Calculated properties

TiRuTe (F-43m), +1.5% biaxial strain in the (111) plane by rSCAN → volume per atom 19.2 Å³/atom
cubic TiSrO3 (Pm-3m), +2.25% [111] uniaxial strain by optB88-vdW → ΔE vs. the undeformed cell 5.423 meV/atom, tension-positive uniaxial stress 6.477 GPa
VTiSi4 (Amm2) by LDA (VWN) → density of states within about 0.2 eV of the Fermi energy 0.513 states/eV per atom
NbTaK2O6 (P4mm) by PBEsol → volume per atom 12.7 Å³/atom
ordered Ge1.5Si1.5N4 (R3) by LDA → Debye temperature from elastic constants 798.6 K
Ge2PBr, freestanding sheet, in-plane strain: +1.2%, biaxial by PBEsol → electron affinity 4.55 eV
Mg2AsI (R3m), under biaxial strain of -3% in the (0001) plane by PBE+D3(BJ) → ΔE vs. the undeformed cell 16.09 meV/atom, average of the two in-plane principal stresses (tension taken as positive) -2.922 GPa
NbTiSr2O6 (P4/mmm) by WC → density of states within about 0.2 eV of the Fermi energy 0.194 states/eV per atom
ZrHfSi2Se8 (C222) by r2SCAN → calculated density 5.013 g/cm³, average nearest-neighbor distance ⟨dNN⟩ 2.481 Å, a-axis lattice constant 7.137 Å, b-axis length 12.45 Å, c lattice constant 7.137 Å, average Si-site bond length (6 nearest neighbors) 2.503 Å
PdCoNi2 (P4/mmm) by EAM (force field) → second-order elastic constant C44 83.59 GPa, Hill-averaged Poisson ratio 0.341, polycrystalline longitudinal elastic wave velocity vl 4.879 km/s, speed of sound (shear waves, polycrystal) 2.397 km/s, Debye temperature from elastic constants 349.0 K
Ca2ScPO6 (I4/m) by CHGNet 0.3.0+D3(BJ) (machine-learned potential) (remark: without LO-TO splitting) → maximum zone-center phonon frequency (no LO-TO splitting) 810 1/cm
Fe2Pt3PdNi2 (Pmm2) by PBE → density of states within about 0.2 eV of the Fermi energy 0.843 states/eV per atom, spin polarisation near the Fermi level -50.97 %, max. atomic spin moment ms 3.146 μ_B
Nb3Ti2CN4 (Immm) by PBE → enthalpy of formation -1.36 eV/atom
MoWV2S8 (Pmm2), +3% biaxial strain parallel to (010), zero out-of-plane strain by PBE+D3(BJ) → ΔE vs. the undeformed cell 21.89 meV/atom, average of the two in-plane principal stresses (tension taken as positive) 6.788 GPa
Ga4PSb3 (P-4m2), on the lattice of In4PSb3 by HSE03 → theoretical band gap Eg 0.00 eV
MnLiO2 (P-1) by PBE → electron band mass 1.94 m₀
V2Zr3S2Se8 (P3m1) by PBE → net magnetization 0.14 μ_B/atom
HfZr2O6 (I4/mmm), at p = 6 GPa by HSE06@PBE → theoretical Eg (direct) 5.614 eV
Sn4Cu3Pt (P2/m), under biaxial strain of -1% in the (010) plane by PBE → a-axis lattice constant 5.167 Å, b-axis length 4.270 Å, c lattice constant 7.119 Å, calculated density 9.097 g/cm³, average nearest-neighbor distance ⟨dNN⟩ 2.649 Å, shortest center-to-vertex distance in the Sn coordination polyhedron 2.710 Å
NiNaKF4 (Fmm2) by r2SCAN → max. atomic spin moment ms 1.703 μ_B
AlIn2AsSb2 (P3m1) by PBEsol → calculated density 5.213 g/cm³, average nearest-neighbor distance ⟨dNN⟩ 2.680 Å, a-axis lattice constant 4.411 Å, c lattice constant 10.87 Å, average In-site bond length (4 nearest neighbors) 2.752 Å
half-Heusler NiScSb (F-43m) by CHGNet 0.3.0 (machine-learned potential) → volume per atom 19.2 Å³/atom
Ti2PbSrO6 (Imm2) by PBE → electron band mass 0.70 m₀
W2SiN (P4/mmm) by PBE → enthalpy of formation 0.88 eV/atom
ordered Hf0.5Ti0.5N (Pmmn), under biaxial strain of +0.75% in the (001) plane by PET-OMAD-S (machine-learned potential) → volume per atom 10.5 Å³/atom
MnSe (P63/mmc), at 8 GPa by revPBE (remark: not the ground state; doubtful) → volume per atom 17.6 Å³/atom; vs experiment: MnSe (P63mc) at ambient pressure: volume 24.70 Å³/atom (diffraction)
ordered Cd0.5Zn0.5O (P3m1), under biaxial strain of +1.5% in the (0001) plane by PET-MAD-S 1.6 (machine-learned potential) → softest optical mode frequency at q = 0 (negative if unstable) 70.16 1/cm
β-SnTe by PBEsol → calculated density 6.620 g/cm³, average nearest-neighbor distance ⟨dNN⟩ 3.138 Å, a-axis lattice constant 6.275 Å, average Sn-site bond length (6 nearest neighbors) 3.138 Å; vs experiment: density 6.43 g/cm³ (NaCl type), a = 6.32 Å (rock salt)
VNb2HfC4 (R3m), under biaxial strain of +1% in the (0001) plane by LAK → density of states within about 0.2 eV of the Fermi energy 0.399 states/eV per atom
ZrHfSrBaO6 (P4/nmm) by PBEsol → enthalpy of formation -3.37 eV/atom
ZnGaInO4 (R3m), +2.4% biaxial strain parallel to (0001), zero out-of-plane strain by SevenNet-l3i5 (machine-learned potential) → softest optical mode frequency at q = 0 (negative if unstable) 86.51 1/cm
Zr3CaBa2O9 (Cmmm) by PBEsol → electron band mass 0.50 m₀